DFT results

Formula  Space group  Theory  Remark  Enthalpy of formation [eV per atom]  experimental value
ScAgS2  P3m1  PBEsol  -  -1.3  -
LiAlO2 (lithium aluminate)  I41/amd  PBEsol  -  -2.8  LiAlO2 (P41212): formation enthalpy -1190 kJ/mol (298 K, Kubaschewski's thermochemical tables)
AlTaCN  P3m1  r2SCAN  -  -0.6  -
NbVC2  P-6m2  PBEsol  -  -0.3  -
ordered Hf0.25Zr0.75N  P-6m2  LDA  -  -2.2  -
KInS2  R-3m  PET-OMat-S (machine-learned potential)  -  -0.9  -
TiSiC2  P3m1  PBEsol  -  -0.1  -
TaMo2  I4/mmm  MACE-MPA-0 (machine-learned potential)  -  -0.2  -
hexagonal magnesium diboride  -  PBEsol  -  -0.1  formation enthalpy -13.3 kcal/mol (298 K)
Heusler LiAg2Sn  -  PET-MAD-S 1.6 (machine-learned potential)  -  -0.2  -
SrAg2Ge2  I4/mmm  PBEsol  -  -0.4  -
cuprostibite (dicopper antimonide)  -  PET-OMAD-S (machine-learned potential)  -  0.0  formation enthalpy -12 kJ/mol (thermochemical compilation)
Sc4Se3N  Pm-3m  PBEsol  -  -1.5  -
ordered CdSe0.25S0.75  P-43m  MS2  doubtful: it includes the strain energy of another functional's geometry  -0.6  -
HfNbCN  P3m1  PBE  -  -1.1  -
CuAg3I4  P-43m  PBE  -  -0.3  -